Ni4Be3Si in R-3m was studied in r2SCAN meta-GGA, where its average volume per atom equals 9.3 Å3/atom. The (011) surface of Fe5Co6Si in Immm was studied in r2SCAN meta-GGA, where its electron work function equals 4.35 eV. gamma-Cu3SbS3 was studied in DD-RSH-CAM with spin-orbit coupling, where its theoretical band-gap energy equals 2.09 eV. Experiment gives Cu3SbS3 (phase not stated) a band gap of 1.83 eV (approximate value). Within r2SCAN, from the optical spectrum, NiInSb in F-43m (wavelength: 633, thickness: 10) is found to have a Drude plasma energy ħω_p of 5.13 eV. Within HSE06 hybrid DFT, orthorhombic La2TiO5 is found to have a static dielectric constant ε0 of 26.1. Cd2Nb2O7 in Fd-3m was studied in r2SCAN, of the electrons alone, at long wavelengths, where its n_max − n_min equals 0.000 and its RI equals 2.416. Y2MgS3 in P-3m1 was studied in r2SCAN meta-GGA, where its electrical resistivity of a square nanowire 8 nm wide at 300 K (r2SCAN, with any SOC correction) equals 54.6 μΩ·cm, its Drude relaxation time at 300 K (r2SCAN, with any spin-orbit correction) equals 7.2 fs, its electron-phonon resistivity at 77 K in the Ziman approximation equals 9.03 μΩ·cm, its r2SCAN plasma energy including any spin-orbit correction equals 3.52 eV, its d ln ρe-ph/dT at T = 300 K (r2SCAN, SOC-corrected where applicable) equals 0.361 % per K and its maximum-to-minimum directional resistivity ratio from r2SCAN with any spin-orbit coupling correction equals 13.32. Within r2SCAN meta-GGA, the (1 1 0) surface plane of MnFe2Ge3 in Cmmm is found to have an electron work function of 4.56 eV. The (3 1 -1) surface plane of Nb2V2C3 in C2/m was studied in r2SCAN meta-GGA, where its electron work function equals 3.96 eV. Mg2MnSbO6 in P1 was studied in r2SCAN+U, where its density equals 5.03 g/cm3 and its energy above the convex hull of competing phases equals 30 meV atom⁻¹. Within derived from AMSET without the carriers' screening of phonons (r2SCAN's bands fitted to HSE06's, with spin-orbit coupling), and from the phonons' Boltzmann equation (r2SCAN+rVV10), MgHgTe2 in I-42d (temperature: 300) is found to have a maximum n-type thermoelectric figure of merit at 600 K (κL scaled from 300 K) of 0.415. Within Boltzmann equation in r2SCAN+U, with Mn's mass set to 24.3, Mg2MnF6 in P42/mnm (temperature: 300, mass of: Mn, mass: 24.3) is found to have a r2SCAN+U BTE mode-averaged phonon linewidth normalized by frequency at 300 K with mass substitution on one element of 1.76 %, a κC/(κP + κC) at T = 300 K (phonon BTE, r2SCAN+U, mass substitution on one element) of 8.58 %, a four-phonon scattering fraction for heat-carrying phonons at 300 K (BTE, r2SCAN+U, one element's mass changed) of 10.0 % and a mean free path Λ50 at which the normalised cumulative κ_lat reaches 0.5 (r²SCAN+U BTE, one element's mass modified, T = 300 K) of 14.1 nm. Within r2SCAN with the gap of HSE06, with independent particles, NaSi2N3 in Cmc21 is found to have a highest principal refractive index n_max (633 nm) of 1.99. Within r2SCAN meta-GGA, YAgSi in P-62m is found to have an rms group velocity of electrons at the Fermi energy of 3.15 10⁵ m/s, an a-axis plasma frequency of 0.99 eV, a plasma frequency for light polarized along b of 0.99 eV and an ωp,c of 1.79 eV. The (0 0 1) surface plane of LuBi2O4Cl in P4/mmm was studied in r2SCAN+rVV10, where its E_vac − E_VBM equals 6.75 eV. The (1 0 9) surface plane of Mn2Fe3Al4 in I4/mmm was studied in r2SCAN meta-GGA, where its surface energy σ equals 1.53 J m⁻². The (1 0 3) surface plane of V4MoMn in P4/mmm was studied in r2SCAN meta-GGA, where its surface energy σ equals 2.56 J m⁻². Pd6Au5Ge in Immm was studied in r2SCAN meta-GGA, where its formation energy from the elements equals -0.22 eV/atom. Ce2Pt8P in Amm2 was studied in r2SCAN meta-GGA, where its formation energy from the elements equals -0.99 eV/atom. Within r2SCAN meta-GGA, AuSbF6 in P-1 is found to have a compression modulus of 16 GPa. Ag2BeSnS4 in I-4 (wavelength: 248) was studied in HSE06 with independent particles, where its HSE06 absorption coefficient at 248 nm equals 35.42 per μm and its ion-clamped IPA dielectric constant computed on HSE06 bands equals 5.88. P2Te2O9 in Cc was studied in G0W0 with the Bethe-Salpeter equation (from r2SCAN), where its theoretical optical gap E_opt from G_0W_0 plus the Bethe-Salpeter equation equals 5.18 eV, its energy of the lowest-lying direct excitonic state at the G₀W₀+BSE level equals 5.18 eV and its theoretical exciton binding energy included in the optical gap equals 0.85 eV. As measured, it has a band gap of 4.3 eV. Zr2Ge in I4/mcm was studied in r2SCAN meta-GGA, where its formation energy from the elements equals -0.81 eV/atom. La4ZnTe3 in R-3m was studied in rev-vdW-DF2, where its net spin moment equals 0.00 μB/atom. Within r2SCAN meta-GGA, ThW2O8 in C2/c is found to have a compression modulus of 83 GPa. RbNa2Ca2Nb5O16 in P4/mmm was studied in HSE06 hybrid DFT, where its theoretical min. direct gap equals 3.74 eV, its density equals 4.41 g/cm3 and its energy above the convex hull of competing phases equals 37 meV atom⁻¹. The (10-17) surface plane of Sc5SeS4 in R-3m was studied in r2SCAN meta-GGA, where its surface energy σ equals 0.78 J m⁻². Ca2Au3In5 in Cmc21 was studied in r2SCAN+rVV10, where its net spin moment equals 0.00 μB/atom. Within AMSET without the carriers' screening of phonons (r2SCAN's bands fitted to HSE06's, with spin-orbit coupling), ScInS3 in Cmc21 is found to have a μe (AMSET, 600 K) of 5 cm2/V·s, a maximum n-type power factor at 600 K (AMSET) of 9.7 μW/(cm K²), a Seebeck coefficient calculated with AMSET at 600 K and an electron concentration of 10¹⁹ cm⁻³ of -494 uV/K, a maximum figure of merit zT under electron doping at 600 K using an assumed lattice thermal conductivity of 0.46, a μe (AMSET, 600 K, second-best axis) of 7 cm2/V·s and a Fröhlich scattering rate for electrons in the pristine material at 600 K of 291.9 per ps. GdCrB4 in Pbam was studied in r2SCAN meta-GGA, where its absorption length at 30.4 nm (TDDFT) equals 25.3 nm, its absorption length at 58.4 nm (TDDFT) equals 10.1 nm, its TD-DFT reflectivity R at λ = 30.4 nm equals 1.46 % and its TD-DFT reflectivity R at λ = 58.4 nm equals 14.9 %. Y4PtCd in F-43m was studied in G0W0@r2SCAN, where its inelastic lifetime τ of 2 eV electrons in the G0W0 approximation equals 3.64 fs, its G0W0 electron inelastic scattering length at 2 eV equals 0.4 nm, its G0W0 electron inelastic scattering length at 5 eV equals 0.1 nm, its G0W0 hole lifetime at 2 eV equals 1.9 fs and its hot-hole inelastic mean free path λh at 2 eV from one-shot GW equals 0.5 nm. SrMg5Sn2 in Immm was studied in r2SCAN meta-GGA, where its net spin moment equals 0.00 μB/atom.